Calculated properties

HLE17 gives C<sub>10</sub>H<sub>20</sub>MgO<sub>12</sub> (P-1, No. 2) (pressure: 0.5 GPa) (remark: doubtful) a hole eff. mass (directional harmonic avg.) of 5.755 m_0.
hybrid DFT (HSE06) gives Ga<sub>3</sub>PAs<sub>2</sub> (I-4m2, No. 119) a calculated band-gap energy of 1.81 eV.
rVV10 predicts that Rb2HCl (P4/mmm) has a formation energy from the elements of -1.18 eV/atom.
DFT (r2SCAN) predicts that ZrB2C (R-3m) has a volume of 10.1 Å^3/atom.
rev-vdW-DF2 predicts that Mo<sub>3</sub>SSe<sub>5</sub> (Cm, No. 8) has a volume of 20.1 Å^3/atom.
SCAN0 predicts that Sr<sub>3</sub>HfMn<sub>2</sub>O<sub>9</sub> (strontium hafnium manganese oxide) (P-3m1, No. 164) has a calculated direct gap E<sub>g</sub>,dir of 4.404 eV and a maximum site-projected spin moment of 2.858 μB.
DFT (r2SCAN) predicts that the Hf-Mn-Cu compound HfMn<sub>2</sub>Cu<sub>3</sub> (P4/mmm, No. 123) (remark: doubtful) has a volume of 14.5 Å^3/atom.
HSE06+D3 predicts that C<sub>12</sub>H<sub>14</sub>Cl<sub>2</sub>N<sub>2</sub>O<sub>8</sub> (P-1, No. 2) (pressure: 1.5 GPa) has a calculated direct gap E<sub>g</sub>,dir of 4.772 eV.
DFT (r2SCAN) gives K2Ta2Se3S (P3m1) a volume of 21.9 Å^3/atom.
r2SCAN+D3(BJ) predicts that In2Te3 (F-43m) has a length of lattice vector a of 18.64 Å, a mass density of 5.655 g/cm³, a ⟨d<sub>NN</sub>⟩ of 2.826 Å and a minimum distance from In to any other atom of 2.737 Å. Experiment gives it a = 18.48 Å (B3). Experiment gives In2Te3 (β, F-43m) a density of 5.73 g/cm³ (300 K).
hybrid DFT (HSE06) gives UCu<sub>2</sub>P<sub>2</sub>O<sub>10</sub> (C2/m, No. 12) (+1% (010) biaxial strain) a calculated band-gap energy of 3.84 eV.
hybrid DFT (HSE06) gives 3R-AgGaO<sub>2</sub> (-0.8% uniaxial strain parallel to [0001]) a length of lattice vector a of 3.008 Å, a cell length c of 18.42 Å, a mass density of 7.234 g/cm³, a ⟨d<sub>NN</sub>⟩ of 2.019 Å, a minimum first-shell distance around Ag of 2.081 Å and a maximum first-shell Ag–neighbour separation r<sub>max</sub> of 2.081 Å. Experiment gives unstrained AgGaO2 (3-layer polytype, R-3m) a = 2.989, c = 18.534 Å (powder).
SOGGA11 gives the Co-Pt-Ni compound CoPt<sub>2</sub>Ni<sub>9</sub> (P-3m1, No. 164) a total magnetic moment per atom of 0.66 μB per atom.
hybrid DFT (HSE06) predicts that Tl4Bi3Sb (I4/mmm) has a near-Fermi-level density of states (DOS, window half-width ≈ 0.2 eV) of 0.455 states/eV per atom.
TM gives the Fe-Ir compound Fe<sub>3</sub>Ir (P4/mmm, No. 123) (+2.4% (001) biaxial strain) a volume of 12.7 Å^3/atom.
DFT-PBEsol predicts that LaPd<sub>6</sub>As (lanthanum palladium arsenide) (P4/mmm, No. 123) has a volume of 16.4 Å^3/atom.